Calculated properties

We ran DFT-PBEsol on BaYb2NiO5 (Immm) and found that its a is 3.679 Å, its cell parameter along the b axis is 5.616 Å, its unit-cell parameter c is 11.08 Å, its calculated density is 9.023 g/cm^3, its mean distance to the closest neighbouring atom is 2.161 Å and its minimum interatomic distance is 1.839 Å. In the lab, it shows a = 3.745, b = 5.707, c = 11.04 Å (diffraction, on the paper's own axes).
When Pt4Pd5Zn (Pmmm, no. 47) is calculated with DFT-r2SCAN, the a is 2.777 Å, the cell parameter along the b axis is 3.854 Å, the unit-cell parameter c is 13.91 Å, the calculated density is 15.37 g/cm^3, the mean distance to the closest neighbouring atom is 2.734 Å and the minimum interatomic distance is 2.675 Å.